1. ZnCdCo$_{2}$O$_{4}$ (#8): GGA-PBEsol (remark: not the ground state) density of states within about 0.2 eV of the Fermi level 0.536 states/eV per atom, spin polarisation near the Fermi level -95.22 %, largest spin moment on one atom 2.594 μB
2. VSn2NbTe8 (P2/m): PET-OMat-S (machine-learned potential) (remark: doubtful: it includes the strain energy of another functional's geometry) formation energy -0.2 eV/atom
3. SnHfSr$_{2}$O$_{6}$ (#123), at 5 gigapascals: r²SCAN (remark: doubtful) hole mass (harmonic mean over directions) 1.318 m_e
4. MoVSe$_{2}$Te$_{2}$ (#187): DFT-LDA magnetic moment 0.2 μB/atom
5. TiCaO$_{3}$ (#221), cell parameters taken from CaZrO$_{3}$: DFT-LDA (remark: doubtful) hole mass (harmonic mean over directions) 1.307 m_e
6. NbLuO$_{4}$ (#141): HSE theoretical smallest direct gap 5.586 eV
7. SiGe (#156), +2% strain applied along the [0001] axis: GGA-PBEsol volume 22 Å³/atom
8. rhombohedral Sb (#166), at 3 gigapascals: GGA-PBE (remark: doubtful) density of states within about 0.2 eV of the Fermi level 0.084 states/eV per atom
9. anatase TiO$_{2}$, +2% equibiaxial strain in (001): GGA-PBE volume 12 Å³/atom [expt.: unstrained TiO2 (I41/amd): volume = 11.37 Å³/atom (298 K, diffraction)]
10. Hf$_{2}$S$_{3}$Se, 2D sheet, ε$_{yy}$ = +3%, other strain components zero, y in-plane and ⊥ shortest lattice vector: HSE06@PBE ionization potential 6.5 eV
11. InAu$_{2}$ (#194): optB88-vdW (remark: doubtful: it includes the strain energy of another functional's geometry) formation energy 0.0 eV/atom
12. Nb$_{3}$TaN$_{4}$ (#5): GGA-PBEsol (remark: doubtful: the k-points may have missed a band edge, or a crossing of bands) theoretical band gap 0.4 eV
13. Ir$_{5}$B$_{4}$ (#194), ε$_{biax}$ = +3% in the (0001) plane, all other strains zero: GGA-PBEsol density of states within about 0.4 eV of the Fermi level 0.435 states/eV per atom, mean in-plane stress, positive in tension 19.17 GPa
14. 2H-SiC (P63mc), +2.4% biaxial strain in the (10-10) plane: PBE0@PBE theoretical smallest direct gap 5.623 eV [expt.: unstrained SiC (3C, F-43m): smallest direct gap = 6.0 eV (298 K)]
15. ReMo$_{3}$S$_{8}$ (#6), +0.8% equibiaxial strain in (001): GFN1-xTB (tight binding) (remark: doubtful: it relaxed to a cell whose proportions differ from the given one's by over 8%) density of states within about 0.4 eV of the Fermi level 0.232 states/eV per atom, energy relative to the unstrained cell 1.210 meV/atom, mean in-plane stress, positive in tension 1.410 GPa
16. SnSi$_{5}$C$_{6}$ (#156), -4.5% equibiaxial strain in (0001): PET-OMat-S (machine-learned potential) energy relative to the unstrained cell 75.53 meV/atom, mean in-plane stress, positive in tension -25.85 GPa
17. MoWSe$_{4}$, 2D sheet, under an in-plane biaxial strain of +2%: GGA-PBE electron affinity 4.0 eV
18. BiSbS$_{3}$ (#160), +1.5% strain applied along the [1-100] axis: LAK theoretical band gap 0.8 eV
19. V3PtSi4 (Pm): GGA-PBEsol density of states within about 0.2 eV of the Fermi level 0.878 states/eV per atom, spin polarisation near the Fermi level 6.83 %, largest spin moment on one atom 0.438 μB
20. Bi$_{4}$ZnMgO$_{12}$ (#6), -1.6% equibiaxial strain in (001): GGA-PBEsol lattice constant a 5.259 Å, lattice constant b 7.728 Å, lattice constant c 5.783 Å, density 7.897 g/cm³, mean distance to the nearest neighbour 2.077 Å, shortest distance from Bi to its first shell of neighbours 2.076 Å
21. Si clathrate VIII, +2.4% strain applied along the [001] axis: GGA-PBE density 2.055 g/cm³, mean distance to the nearest neighbour 2.366 Å, shortest distance from Si to its first shell of neighbours 2.356 Å, longest distance from Si to its first shell of neighbours 2.428 Å, mean transverse strain -0.550 % [expt.: unstrained Si (Fd-3m): density = 2.329 g/cm³ (293 K)]
22. Ti$_{3}$HfO$_{8}$ (#21), at 8 gigapascals: GFN1-xTB (tight binding) volume 10 Å³/atom
23. monoclinic NbAlO$_{4}$, -3% equibiaxial strain in (001): SevenNet-l3i5 (machine-learned potential) volume 12 Å³/atom
24. Hf3Zr3N4O6 (Cm), +0.75% shear strain between [001] and [100]: TPSS theoretical band gap 2.8 eV